C5H5Cl3GaN (P21/c): calculated and measured properties

### Volume
| source | value | notes |
|---|---|---|
| lab | 14.96 Å³/atom | 123 K, diffraction |
| r²SCAN+D3(BJ) | 14.62 Å³/atom | calculated |
| rVV10 | 14.52 Å³/atom | calculated |
| DFT-LDA | 13 Å³/atom | calculated |
| HSE06+D3(BJ) | 14.69 Å³/atom | calculated |
| PET-MAD-S 1.6+D3(BJ) (machine-learned potential) | 14.71 Å³/atom | calculated |